N12 run on Nb5As2P3 [P-6m2] finished: density of states N(E) averaged over approximately EF ± 0.2 eV = 0.204 states/eV per atom
HSE12 run on Cd2Mg2SSe3 [P3m1] finished: calculated band gap Eg = 2.56 eV
r2SCAN-L run on PdPt2Sb2 [R-3m], +2% strain along the [1-100] axis, no transverse cell relaxation finished: density of states N(E) averaged over approximately EF ± 0.2 eV = 0.385 states/eV per atom
r²SCAN run on Ti4CN3 [P2/m] finished: average nearest-neighbor distance at the 6-coordinate Ti site = 2.132 Å
optB88-vdW run on AgN2Te [P-1] finished: B0 = 8 GPa
PBEsol run on MgSc3Co2 [P4/mmm] finished: polycrystalline shear modulus in the Voigt-Reuss-Hill approximation = 40.06 GPa, polycrystalline Young's modulus (Hill) = 102.0 GPa, single-crystal elastic constant C11 = 168.3 GPa, single-crystal elastic constant C12 = 37.32 GPa, single-crystal elastic constant C13 = 55.99 GPa, single-crystal elastic constant C33 = 76.73 GPa
PBEsol run on TiWC2 [R3m] finished: frequency of the lowest Γ-point optical mode (negative values denote imaginary frequencies) = 212.7 1/cm
MACE-MPA-0 (machine-learned potential) run on Ba2AuN [R-3m] (remark: without LO-TO splitting) finished: maximum zone-center phonon frequency (no LO-TO splitting) = 276 1/cm
rigid-ion Morse (force field) run on Sc2ZnSnO6 [R3] (remark: without LO-TO splitting) finished: maximum zone-center phonon frequency (no LO-TO splitting) = 760 1/cm
PBEsol run on Ba2SnPbO6 [C2/m], +1% uniaxial strain along [100] (remark: without LO-TO splitting) finished: maximum zone-center phonon frequency (no LO-TO splitting) = 655 1/cm
HSE06 run on Si2CN4 [Aea2], uniaxial strain ε = -1.2% along [100] finished: calculated min. direct gap = 5.844 eV, E(ε) − E(0) = 0.899 meV per atom, stress along the uniaxial loading direction (positive for tension) = -1.804 GPa
HSE06 run on AsCu3 [Pm-3m], 3 GPa finished: calculated band gap Eg = 0.00 eV
DD-r2SCANH run on LaSeCl [Pnma], lattice parameters set to LaTeCl values finished: calculated min. direct gap = 3.005 eV
PET-MAD-S 1.6 (machine-learned potential) run on TiAl2Si2 [P-3m1] finished: B0 = 112 GPa
PBEsol run on BaAl2SnO6 [R-3] finished: single-crystal elastic constant C33 = 186.7 GPa, single-crystal elastic constant C44 = 24.89 GPa, maximum zone-centre phonon frequency ω_max of the modelled cell = 618.6 1/cm, Voigt-Reuss-Hill Poisson ratio ν_VRH = 0.290, longitudinal wave velocity of the polycrystalline aggregate = 6.186 km/s, polycrystalline transverse sound velocity = 3.364 km/s
PBEsol run on MgRh6Si4 [P-6m2] finished: density of states N(E) averaged over approximately EF ± 0.4 eV = 0.374 states/eV per atom, polycrystalline shear modulus in the Voigt-Reuss-Hill approximation = 83.91 GPa, polycrystalline Young's modulus (Hill) = 222.9 GPa, single-crystal elastic constant C11 = 321.0 GPa, single-crystal elastic constant C12 = 153.6 GPa, single-crystal elastic constant C13 = 180.2 GPa
r2SCAN+D3(BJ)-ATM run on LaPO4 [I41/a] finished: calculated band gap Eg = 5.08 eV [measured: LaPO4 (P21/c): band gap = 8.7 eV]
HSE06 run on Cu2CdSnSTe3 [Cm], 0.5 GPa finished: cell volume per atom = 27.7 Å^3/atom
mBEEF run on RbCa2TaO5 [Immm] finished: cell volume per atom = 14.9 Å^3/atom
AM05 run on Cs2PbF2Cl2 [I4/mmm] (remark: doubtful: it includes the strain energy of another functional's geometry) finished: formation energy = -2.11 eV/atom
PET-OMAD-S (machine-learned potential) run on Ti2AgPdGa2 [P-6m2] finished: single-crystal elastic constant C44 = 35.15 GPa, Voigt-Reuss-Hill Poisson ratio ν_VRH = 0.331, longitudinal wave velocity of the polycrystalline aggregate = 4.916 km/s, polycrystalline transverse sound velocity = 2.469 km/s, Debye temperature derived from elastic moduli = 332.1 K
PBEsol run on Ba2PbS3 [P-3m1] (remark: doubtful) finished: hole effective mass (harmonic mean over directions) = 0.813 m₀
LDA run on ZrS2 [R-3m] finished: calculated band gap Eg = 0.61 eV [measured: ZrS2 (1T octahedral layered, P-3m1): band gap = 1.68 eV]
r²SCAN run on rhombohedral LaGaO3 [R-3c], at 5 GPa (remark: without LO-TO splitting) finished: maximum zone-center phonon frequency (no LO-TO splitting) = 751 1/cm
r2SCAN+D4 run on KInO2 [P63/mmc], (11-20) biaxial strain, ε = +1% finished: frequency of the lowest Γ-point optical mode (negative values denote imaginary frequencies) = 52.49 1/cm, one-third of the trace of the high-frequency dielectric tensor = 3.599, isotropically averaged refractive index n(λ → ∞) = 1.897
PBEsol run on Ga4PAs2Sb [I-4], -3% strain along the [110] axis, no transverse cell relaxation finished: E(ε) − E(0) = 8.975 meV per atom, stress along the uniaxial loading direction (positive for tension) = -4.222 GPa
SevenNet-0 (machine-learned potential) run on K2LuInO4 [P2/m] (remark: without LO-TO splitting) finished: maximum zone-center phonon frequency (no LO-TO splitting) = 493 1/cm
PBEsol run on K6Ag2IBr3 [C2] finished: polycrystalline shear modulus in the Voigt-Reuss-Hill approximation = 6.14 GPa, polycrystalline Young's modulus (Hill) = 15.76 GPa, Voigt-Reuss-Hill Poisson ratio ν_VRH = 0.283, longitudinal wave velocity of the polycrystalline aggregate = 2.618 km/s, polycrystalline transverse sound velocity = 1.439 km/s
MACE-MPA-0 (machine-learned potential) run on MgYAuGa [F-43m] finished: B0 = 73 GPa
rVV10 run on HfTiSe2Te2 [P-3m1] finished: calculated band gap Eg = 0.00 eV
r²SCAN run on Pt5AgP [P4/mmm] finished: density of states N(E) averaged over approximately EF ± 0.2 eV = 0.684 states/eV per atom
WC run on TiMn2 [I4/mmm] finished: density of states N(E) averaged over approximately EF ± 0.2 eV = 0.858 states/eV per atom, mean carrier speed at the Fermi energy = 2.828 10⁵ m/s